Computed values

Hf4Ti3N7 in R-3m / DFT-r2SCAN / density of states within about 0.4 eV of the Fermi level 0.346 states/eV per atom
Ba2SrHf3O9 in Cmmm / TPSS / calculated band gap 3.74 eV
Hf3S5Se, freestanding sheet / SCAN / ionization energy 6.46 eV
AgAsO3 in C2/c / PET-OMAD-S (machine-learned potential) / volume 14.4 Å³ per atom; vs measured: AgAsO3 (Pca21): volume = 13.57 Å³/atom (diffraction)